Simulation summary

PBEsol predicts that a (110)-oriented surface of monoclinic La2YCu3O6 in C2/m (7.2 Å film) has a γ_surf of 0.7 J m-2.

DD-RSH-CAM predicts that the point defect H_i^0 in tetragonal Cs2PbCl2At2 in I4/mmm (35-atom cell) (remark: doubtful: the k-points may have missed a band edge, or a crossing of bands) has a calculated width of the largest electronic gap close to EF of 4.204 eV and a calculated HOMO-LUMO gap of 4.204 eV.

optB88-vdW gives a (010) film of OsTe2 (about 13 Å thick, with S for the outermost Te) a D(E) averaged from about 0.2 eV below to about 0.2 eV above EF of 0.436 states/eV per atom.

HSE06 gives a (11-20)-oriented surface of hexagonal Y4InSnC2 in P-6m2 (5.4 Å film) a calculated energy gap of 0.0 eV.

HSE06 predicts that BaLa4Mg in P4/mmm has a D(E) averaged from about 0.4 eV below to about 0.4 eV above EF of 1.129 states/eV per atom.

r²SCAN predicts that a (100)-oriented surface of tetragonal LaCu2P2 in I4/mmm (3.9 Å film) (remark: doubtful) has a work function φ of 3.7 eV.

PBEsol predicts that the (010) surface of YB2C in Pbam (3.4 Å film) has a γ_surf of 2.7 J m-2.

When SnO2 (P42/mnm) is measured, the band gap is 3.6 eV (bulk). M08-HX predicts that rutile SnO2 in P42/mnm has a calculated width of the largest electronic gap close to EF of 6.993 eV and a calculated HOMO-LUMO gap of 6.993 eV.

r²SCAN gives orthorhombic Cu2SnS3 in Imm2 a D(E) averaged from about 0.2 eV below to about 0.2 eV above EF of 0.042 states/eV per atom.

HSE06 gives the point defect Vac_Ga^0 (site 3 of 4) in triclinic ordered GaP0.5Sb0.5 in P1 (32-atom cell, from the pure elements) (remark: doubtful: it includes the strain energy of another functional's geometry) a formation energy of 2.9 eV.

r2SCAN+SOC gives a (110)-oriented surface of tetragonal BaSr2Zn in P4/mmm (8.4 Å film) (remark: doubtful: it includes the strain energy of another functional's geometry) a γ_surf of 0.4 J m-2.

HISS predicts that a (100)-oriented surface of tetragonal W2Al5 in P4/mbm (4.6 Å film) has a D(E) averaged from about 0.2 eV below to about 0.2 eV above EF of 0.359 states/eV per atom.

r²SCAN predicts that Ta4Mo3Ir in Pmmm has an a-axis length of 3.226 Å, a unit-cell parameter b of 4.527 Å and a lattice parameter c of 9.028 Å.

PBEsol gives the point defect Cd_Hf in monoclinic HfO2 (25% Cd) a total spin moment ms of the cell of 2 μ_B and a largest atomic spin magnetic moment of 0.391 μ_B.

r²SCAN predicts that the point defect Sb_Cu in chalcopyrite CuBS2 (1 in 8) (remark: doubtful: the cells may differ in a second way, such as a distortion that only some of them made, so their differences needn't come from the stated change) has a mean distance between the dopant and its 4 nearest neighbours of 2.561 Å.

HSE06 predicts that the (010) surface of Au4ZnGe in Fddd (6.7 Å film) (remark: doubtful: it includes the strain energy of another functional's geometry) has a γ_surf of 0.8 J m-2.

PBEsol gives Zn substituting for Ti in cubic TiS2 in Fd-3m (1 in 16) an a-axis length of 9.639 Å, a mean distance between the dopant and its 6 nearest neighbours of 2.483 Å and an atomic volume change ΔΩ/Ω0 of 0.666 %.

LDA gives a (100)-oriented surface of monoclinic FeNi4Al in C2/m (7.6 Å film) (remark: doubtful: it includes the strain energy of another functional's geometry) a γ_surf of 2.9 J m-2.

BEEF-vdW gives monoclinic ordered Sc0.125In0.75Ga0.125N in C2/m a calculated width of the largest electronic gap close to EF of 0.311 eV and a calculated HOMO-LUMO gap of 0.311 eV.

r2SCAN+SOC predicts that the point defect Ga_Al in tetragonal Rh3CuAl2 in P4/mmm (1 in 8) has a D(E) averaged from about 0.4 eV below to about 0.4 eV above EF of 0.547 states/eV per atom.

PBEsol predicts that the point defect Mn_Ta in cubic Ta3Ir in Pm-3n (1 in 24) (remark: doubtful) has a substitution energy of 0.7 eV.

HSE06 predicts that hexagonal ordered W0.5Mo0.5Se1.5Te0.5 in P-6m2 has a calculated width of the largest electronic gap close to EF of 0.845 eV and a calculated HOMO-LUMO gap of 0.845 eV.

Experiment gives ZnO2 (Pa-3) a band gap of 4.5 eV (nanostructure, optical measurement). DD-r2SCANH predicts that the point defect Pd_Zn in cubic ZnO2 (1 in 16) has a calculated width of the largest electronic gap close to EF of 4.703 eV, a calculated HOMO-LUMO gap of 4.703 eV, a total spin moment ms of the cell of 2 μ_B and a largest atomic spin magnetic moment of 1.439 μ_B.

HSE06 gives a (100)-oriented surface of tetragonal ZrFe4Si2 in P42/mnm (6.8 Å film) (remark: doubtful) a work function φ of 4.7 eV.

PBEsol gives a (11-20)-oriented surface of trigonal Sr2CN2F2 in P-3m1 (8.0 Å film) a γ_surf of 0.6 J m-2.

PET-OMat-S (machine-learned potential) gives orthorhombic La4PtNi3 in Pmm2 a Hill-averaged shear modulus GH of 11.86 GPa, a Young's modulus E in the Hill approximation of 33.38 GPa, a highest Γ-point phonon frequency of the simulation cell of 125.4 cm-1, a Hill-averaged Poisson ratio of 0.406, a longitudinal acoustic velocity (polycrystalline average) of 3.034 km/s and a transverse acoustic velocity vT in polycrystalline form of 1.204 km/s.

rVV10 predicts that the point defect Vac_S^0 (next to 1 Ta and 2 Ti) in monoclinic TiSnTaS6 in Cm (27-atom cell, from the pure elements) has a formation energy of 2.1 eV.

MACE-MPA-0 (machine-learned potential) predicts that scheelite ZrGeO4 has a Hill-averaged shear modulus GH of 86.26 GPa, a Young's modulus E in the Hill approximation of 227.1 GPa, an elastic stiffness constant C11 of 369.4 GPa, an elastic stiffness constant C12 of 144.0 GPa, an elastic stiffness constant C13 of 137.1 GPa and an elastic stiffness constant C33 of 290.2 GPa.

WC gives the point defect Vac_O^0 (3-fold site) in orthorhombic NaAgN2O4 in Fdd2 (32-atom cell) a calculated HOMO-LUMO gap of 0.473 eV.

r²SCAN gives the point defect Ca_Mg (site 2 of 2) in tetragonal ordered MgSn0.5Si0.5As2 in I-4 (1 in 10) an a-axis length of 6.063 Å, a lattice parameter c of 11.24 Å, a mean distance between the dopant and its 4 nearest neighbours of 2.838 Å and an atomic volume change ΔΩ/Ω0 of 1.334 %.

vdW-DF-cx predicts that trigonal Fe5Ge in P-3m1 has a D(E) averaged from about 0.2 eV below to about 0.2 eV above EF of 0.813 states/eV per atom, a near-EF spin polarization of -20.95 % and a largest atomic spin magnetic moment of 2.358 μ_B.

optB88-vdW gives rhombohedral Ti4Rh3 in R-3 a D(E) averaged from about 0.4 eV below to about 0.4 eV above EF of 1.107 states/eV per atom.